Computed values

[r²SCAN] Na9Ir2O9 (P-1): calculated band gap = 1.15 eV
[r2SCAN+D4] silver hexathiohypodiphosphate (P-31m): calculated band gap = 1.44 eV
[an optimally tuned hybrid] CaSi2B2O8 (P21/c): calculated band gap = 9.75 eV
[PBE+U] Ca2 Fe1 Nb1 O6 (R3): calculated band gap = 2.32 eV
[GW (G₀W₀@r2SCAN)] 2H-molybdenum ditelluride (P63/mmc), start: r²SCAN: calculated band gap = 1.35 eV [experiment: band gap 1.0 eV (2H)]
[HSE] HgCdP2S6 (P-31c): calculated band gap = 2.26 eV
[HSE] magnesium telluride (P42/mnm): calculated band gap = 3.28 eV [experiment: MgTe (phase not stated): band gap 3.5 eV (approximate value)]
[r2SCAN+rVV10] RbNaHgCl4 (Ama2): calculated band gap = 3.34 eV
[GGA-PBE] MnP-type ruthenium arsenide: calculated band gap = 0.00 eV
[r2SCAN+rVV10] As1 O3 Sc1 (R-3): calculated band gap = 3.07 eV
[r2SCAN+U] Fe1 O6 W1 Zn2 (P1): calculated band gap = 1.66 eV
[HSE] body-centered tetragonal boron nitride: calculated band gap = 6.13 eV [experiment: BN (hexagonal, P63/mmc): band gap 5.96 eV (indirect)]